First-principles data

| Formula | Space group | System | Method | Remark | top zone-centre optical mode [1/cm] | expt. |
|---|---|---|---|---|---|---|
| GaAlB2P4 | Pm | -1.6% biaxial strain in the (100) plane | DFT-PBEsol | without LO-TO splitting | 735 | - |
| Ti$_2$Pt$_2$AlSb | I$\bar{4}$2d | - | DFT-PBEsol | without LO-TO splitting | 336 | - |
| 1T-VS$_2$ | - | shear strain of +1.12% between the [11$\bar{2}$0] and [0001] directions | rVV10 | without LO-TO splitting | 397 | unstrained VS2 (P-3m1): highest zone-centre phonon = 390 cm⁻¹ (powder, 5 K, far-infrared absorption in a CsI pellet) |
| TaAs | I4$_1$md | +1.5% uniaxial deformation along [001], cell otherwise fixed | DFT-r2SCAN | without LO-TO splitting | 252 | unstrained TaAs (non-centrosymmetric body-centred tetragonal, I41md): highest zone-centre phonon = 260.9 cm⁻¹ (single crystal, 300 K, polarized Raman scattering) |